Computed values

compound & symmetry & case & method & remark & ω$_{max}$(Γ) [1/cm] & lab value \\
\hline
α-SnS & Pnma & under biaxial strain of +1.2% in the (010) plane & GGA-PBEsol & doubtful: it relaxed to a cell whose proportions differ from the given one's by over 8%; without LO-TO splitting & 272 & - \\
TlGaSSe & R3m & - & r²SCAN+D3(BJ) & without LO-TO splitting & 292 & - \\
W3MoC2Si2 & P3m1 & - & GGA-PBEsol & without LO-TO splitting & 630 & - \\
YZrZn$_4$ intermetallic & F-43m & constrained to the YZrAl$_4$ lattice & PET-MAD-S 1.6 (machine-learned potential) & without LO-TO splitting & 211 & - \\
BaCuP (barium copper phosphide) & P-6m2 & - & PET-OMAD-S (machine-learned potential) & without LO-TO splitting & 239 & - \\
SnPbSeTe & Pmm2 & - & GGA-PBEsol & without LO-TO splitting & 105 & - \\
Mg$_2$TaN$_3$ (magnesium tantalum nitride) & Cmc2$_1$ & - & PET-OMAD-S (machine-learned potential) & without LO-TO splitting & 847 & - \\
Ag$_3$TaS$_3$Te & R3m & - & PET-MAD-S 1.6 (machine-learned potential) & without LO-TO splitting & 411 & - \\
SrNiGe$_3$ (strontium nickel germanide) & I4mm & - & HSE06 & without LO-TO splitting & 234 & - \\
A15 V$_3$Pt & Pm-3n & under uniaxial strain of +1.5% in the [110] direction, other dimensions fixed & CHGNet 0.3.0 (machine-learned potential) & without LO-TO splitting & 191 & - \\
CuAl2-type Ta$_2$Ni & I4/mcm & - & HSE06 & without LO-TO splitting & 352 & - \\
BiAgSeS & P3m1 & - & r²SCAN & without LO-TO splitting & 287 & - \\
TiMoSi$_2$C$_4$ & P3m1 & external pressure of 4 GPa & HSE06 & without LO-TO splitting & 815 & - \\
MgHg$_4$SSe$_4$ & R3m & - & GGA-PBEsol & without LO-TO splitting & 286 & - \\
post-perovskite MgGeO3 & Cmcm & - & GGA-PBEsol & without LO-TO splitting & 727 & MgGeO3 (R-3): highest zone-centre phonon = 722 cm⁻¹ (powder, Raman and infrared spectroscopy) \\
FeSi-type PtAl & - & - & MEAM (force field) & without LO-TO splitting & 428 & - \\
Ga3Pt2 & P-3m1 & - & r²SCAN & without LO-TO splitting & 220 & - \\
YLa$_2$Al$_2$ intermetallic & Cmmm & - & PET-MAD-S 1.6 (machine-learned potential) & doubtful: it relaxed to a cell whose proportions differ from the given one's by over 8%; without LO-TO splitting & 311 & - \\
MgCd$_3$S$_3$Te & Pmn2$_1$ & - & r²SCAN & without LO-TO splitting & 339 & - \\
TiV2MoO6 & R3 & +2.4% biaxial strain in the (11-20) plane, other dimensions held & GGA-PBEsol & doubtful; without LO-TO splitting & 572 & - \\
CrMnAl intermetallic & I4mm & - & HISS & without LO-TO splitting & 449 & - \\
La$_2$HfO$_5$ (lanthanum hafnium oxide) & Cmcm & - & GGA-PBEsol & without LO-TO splitting & 660 & - \\
Cd6MgSe3Te4 & R3m & - & SevenNet-l3i5+D3(BJ) (machine-learned potential) & without LO-TO splitting & 285 & - \\
Zr$_5$Pt$_3$ intermetallic & P-4m2 & - & GGA-PBEsol & without LO-TO splitting & 276 & - \\